{"formula": "2H-MoSe2", "sg": "No. 194", "xc": "revPBE", "remark": "it relaxed far from the starting structure", "calculated direct band gap [eV]": 1.39, "experiment": "smallest direct gap = 1.6 eV (2H)"}
{"formula": "tetragonal LaOCl", "xc": "HSEsol", "length of lattice vector a [Å]": 4.073, "unit cell dimension c [Å]": 6.840, "experiment": "a = 4.119, c = 6.883 Å (298 K)"}
{"formula": "KAg2SbS4", "sg": "No. 121", "xc": "HSE06", "atomic volume [Å^3/atom]": 26.3, "experiment": "volume = 25.01 Å³/atom (diffraction)"}
{"formula": "Ba2YCu3O7", "sg": "Pmmm", "xc": "rVV10", "ΔHf [eV/atom]": -2.03, "experiment": "formation enthalpy = -2660 kJ/mol (solution calorimetry)"}
{"formula": "BiO(IO3)", "sg": "No. 29", "xc": "revTPSS", "length of lattice vector a [Å]": 5.645, "lattice constant b [Å]": 11.085, "unit cell dimension c [Å]": 5.724, "experiment": "a = 5.658, b = 11.039, c = 5.748 Å (296 K, diffraction, on the paper's own axes)"}
{"formula": "francisite (BiCu3O2(SeO3)2Cl)", "case": "geometry from r2SCAN with Grimme's D3 correction", "xc": "HSE06", "remark": "on the structure from r²SCAN+D3, of the electrons alone, at long wavelengths", "refractive index": 1.99, "Δn": 0.0907}
{"formula": "wurtzite ZnO", "sg": "P63mc", "xc": "B3LYP", "total (electronic + ionic) dielectric constant": 8.8, "experiment": "static permittivity = 8.5 (300 K)"}
{"formula": "KNb3O8", "sg": "No. 63", "xc": "r²SCAN", "remark": "without LO-TO splitting", "highest optical phonon frequency at Γ [cm^-1]": 993}
{"formula": "diamond cubic Si", "sg": "No. 227", "xc": "r²SCAN, at 300 K with vibrations", "atomic volume [Å^3/atom]": 20.3, "experiment": "volume = 20.02 Å³/atom (300 K, diffraction)"}
{"formula": "Ba2HgS5", "sg": "No. 62", "xc": "r²SCAN", "atomic volume [Å^3/atom]": 28.4, "experiment": "volume = 27.67 Å³/atom (293 K, diffraction)"}
{"formula": "AlB2-type ZrB2", "sg": "P6/mmm", "xc": "optB88-vdW", "ΔHf [eV/atom]": -1.01, "experiment": "formation enthalpy = -78 kcal/mol (single crystal, 298.15 K)"}
{"formula": "AlB2-type CrB2", "xc": "BEEF-vdW", "ΔHf [eV/atom]": -0.36, "experiment": "formation enthalpy = -31 kcal/mol (C32, hexagonal)"}
{"formula": "gamma-Ge3N4", "case": "structure relaxed at the r²SCAN level", "xc": "r²SCAN with independent particles and HSE06's gap, where absorption reaches 1 per μm", "remark": "by direct transitions alone, 0.51 eV above the indirect gap", "calculated optical energy gap [eV]": 3.95}
{"formula": "brownmillerite-type Sr2Co2O5", "sg": "No. 46", "xc": "PBE+U", "atomic volume [Å^3/atom]": 13.6, "experiment": "volume = 13.36 Å³/atom (diffraction)"}
{"formula": "Y-CsSnI3", "xc": "vdW-DF2", "ΔHf [eV/atom]": -1.06}
{"formula": "fluorite ThO2", "xc": "optB86b-vdW", "bulk modulus K [GPa]": 197, "experiment": "bulk modulus = 193 GPa (fluorite)"}
{"formula": "Cs2TeI6", "sg": "No. 225", "case": "structure relaxed with r2SCAN+rVV10", "xc": "r²SCAN0", "calculated energy band gap [eV]": 2.44, "experiment": "optical gap = 1.5 eV (powder, 300 K, UV-visible absorption onset)"}
{"formula": "rock-salt VO", "sg": "Fm-3m", "xc": "MS2", "remark": "in its own antiferromagnetic order", "magnetic moment [μB/atom]": 0.00}
{"formula": "Cs2CuCl4", "sg": "No. 62", "xc": "r²SCAN+D4", "bulk modulus K [GPa]": 15, "experiment": "bulk modulus = 15 GPa"}
{"formula": "Co2FeGa", "sg": "No. 225", "xc": "vdW-DF-cx", "ΔHf [eV/atom]": -0.23, "experiment": "formation enthalpy = -0.2674 eV/atom (powder, 298 K, high-temperature direct synthesis calorimetry)"}
{"formula": "GdCd4O(BO3)3", "sg": "No. 8", "xc": "PBE", "ΔHf [eV/atom]": -2.00}
{"formula": "La3LuSe6", "sg": "No. 58", "xc": "vdW-DF2", "length of lattice vector a [Å]": 15.183, "lattice constant b [Å]": 18.314, "unit cell dimension c [Å]": 4.293, "experiment": "a = 14.62, b = 17.574, c = 4.154 Å (193 K, diffraction, on the paper's own axes)"}
{"formula": "GdIn3", "sg": "No. 221", "xc": "PBE", "atomic volume [Å^3/atom]": 25.6}
{"formula": "c-BN", "xc": "revPBE", "remark": "without LO-TO splitting", "highest optical phonon frequency at Γ [cm^-1]": 1015, "experiment": "highest zone-centre phonon = 1056 cm⁻¹ (zinc blende (cubic), Raman scattering)"}